* Ti-Ru compound Ti$_{5}$Ru$_{3}$ (P4/mmm, no. 123): optB88-vdW density of states N(E) averaged over approximately E$_{F}$ ± 0.2 eV 0.710 states/eV per atom
* platinum nickel germanide (PtNi$_{2}$Ge$_{4}$) (R$\bar{3}$m, no. 166): PBEsol E$_{form}$ -0.4 eV atom⁻¹
* ordered In$_{0.5}$Al$_{0.5}$Te (I$\bar{4}$2d, no. 122): mBJ+SOC direction-averaged hole mass m$_{h}$ (harmonic mean) 0.577 m0
* CdAg2GeSSe3 (Cm): HSE06 calculated minimum direct band gap 1.060 eV
* Ru2CuAl (P4/mmm): rSCAN density of states N(E) averaged over approximately E$_{F}$ ± 0.2 eV 0.787 states/eV per atom
* O$_{5}$Sn$_{2}$Te (P$\bar{4}$2$_{1}$c, no. 114): PBEsol (remark: without LO-TO splitting) maximum zone-center phonon frequency (no LO-TO splitting) 723 cm⁻¹
* cesium gadolinium telluride (CsGdTe$_{2}$) (P6$_{3}$/mmc, no. 194): HSE06 direction-averaged hole mass m$_{h}$ (harmonic mean) 0.394 m0, highest spin magnetic moment among all atomic sites 6.885 μ_B
* lanthanum niobium oxide (LaNbO$_{4}$) (I4$_{1}$/a, no. 88): PBEsol calculated energy gap 4.2 eV [measured: LaNbO4 (monoclinic fergusonite, C2/c): band gap 4.35 eV (powder, UV-vis diffuse reflectance)]
* HoSI (Pmmn): CHGNet 0.3.0+D3(BJ) (machine-learned potential) volume 33 Å³/atom
* Cr-Co compound Cr$_{8}$Co (I4/mmm, no. 139), -1.2% [100] uniaxial strain: SevenNet-l3i5 (machine-learned potential) volume 12 Å³/atom
* Sr-Ag-Sn compound SrAg$_{4}$Sn (F$\bar{4}$3m, no. 216): B3LYP volume 23 Å³/atom
* ordered In$_{0.6}$Ga$_{0.4}$P$_{0.4}$As$_{0.6}$ (Cm, no. 8): PBEsol E$_{form}$ -0.2 eV atom⁻¹